BaPtZn3 in I4mm, neutral Pt vacancy, 25-atom cell, from the pure elements by r²SCAN => E_f 1.9 eV
Mn2CoPd3Ni9 in Cm by PET-OMat-S (machine-learned potential) => polycrystalline transverse sound velocity 2.801 km s⁻¹, Debye temperature (elastic) 405.8 K
KCd2F5 in Immm, neutral vacancy on the Cd sublattice (V_Cd), 32-atom supercell by r²SCAN => mean outward NN displacement Δr around the defect 0.217 Å, maximum displacement of a host atom from its unrelaxed position 0.439 Å
InTe in R-3m, sheet, 2 layers by rVV10 => harmonic mean of the directional hole effective masses 1.136 m₀
LaTi2AlO6 in Pmc21, neutral Al vacancy, 40-atom cell by r²SCAN => mean outward NN displacement Δr around the defect 0.563 Å, maximum displacement of a host atom from its unrelaxed position 0.618 Å
TaRuPtPd in Pmmm by GGA-PBEsol => density of states N(E) averaged over approximately E_F ± 0.4 eV 0.578 states/eV per atom
Sc2FeC2 in C2/m by SevenNet-l3i5 (machine-learned potential) => bulk modulus B_0 98 GPa
ZrSn3S5Se3 in P3m1, neutral S vacancy (site 1 of 5), 36-atom cell by r2SCAN+rVV10 => computed max. energy gap near E_F 0.712 eV, computed highest occupied to lowest unoccupied eigenvalue gap 0.712 eV
IrRhAl4(010) in C2/m, thickness t = 3.6 Å by GGA-PBEsol => work function Φ 3.9 eV
Al7As3Sb4 in R3m, P substituting for As (site 2 of 3), 1 in 12 by DD-r2SCANH => computed max. energy gap near E_F 1.339 eV, computed highest occupied to lowest unoccupied eigenvalue gap 1.339 eV
La2Zn2In3 in P21/m, neutral In vacancy (6-fold site), 28-atom cell, from the pure elements by GGA-PBEsol => E_f 2.0 eV
GaAl3N2P2 in Cm by GGA-PBEsol => computed highest occupied to lowest unoccupied eigenvalue gap 0.000 eV
Cd2Hg3S2Te3 in R3m, (11-20) surface, 8.8 Å film by r²SCAN => ionization energy 5.5 eV
perovskite YGaO3 in Pnma, Ti at the Y position (Ti_Y), site fraction 1/8 by RS-DDH => computed max. energy gap near E_F 3.798 eV, computed highest occupied to lowest unoccupied eigenvalue gap 3.798 eV, net μ_spin per cell 1 μB, largest local magnetic moment (spin contribution) 0.821 μB
ordered InTe0.5Se0.5, neutral Te-on-Se antisite (Te_Se) in a sheet, 36-atom supercell by r²SCAN => computed max. energy gap near E_F 1.643 eV, computed highest occupied to lowest unoccupied eigenvalue gap 1.643 eV
Co2Al5 in P63/mmc, Sb at the Al position (Sb_Al) (next to 6 Al and 6 Co), site fraction 1/20 by HSE (remark: doubtful: the average over energy may be far from the value at the Fermi level itself, and can even change the other way) => density of states N(E) averaged over approximately E_F ± 0.4 eV 0.239 states/eV per atom
PtNiSi(100) in P4/nmm, thickness t = 12.4 Å by r2SCAN-L => computed VBM–CBM gap 0.0 eV; vs experimental value: bulk PtNiSi (P-62m): band gap 0 eV (metallic, no gap)
RhPt2Cu8 in C2/m, neutral Rh-on-Cu antisite (site 4 of 4), 33-atom cell, from the pure elements by PET-OMat-S (machine-learned potential) => E_f 0.3 eV
ScInSi2O7 in C2 by r2SCAN+rVV10 => harmonic mean of the directional hole effective masses 2.384 m₀
BaPd2SnSb in P4/nmm by PET-MAD-S 1.6 (machine-learned potential) (remark: without LO-TO splitting) => highest optical phonon frequency at Γ 159 cm^-1
Ag4Bi2Sb2TeSe7 in P2/m, far pair by TPSSh (remark: doubtful: it includes the strain energy of another functional's geometry) => pair interaction energy E_int (negative values indicate attraction) 0.023 eV
RuPt5 in P4/mmm by SevenNet-l3i5 (machine-learned potential) (remark: without LO-TO splitting) => highest optical phonon frequency at Γ 225 cm^-1
Ca6AgGa5 in Cmmm by MACE-MPA-0 (machine-learned potential) (remark: without LO-TO splitting) => highest optical phonon frequency at Γ 178 cm^-1
MgPd4Sn2(0001) in R-3m, thickness t = 7.2 Å by r2SCAN+SOC => surface energy σ 0.7 J/m²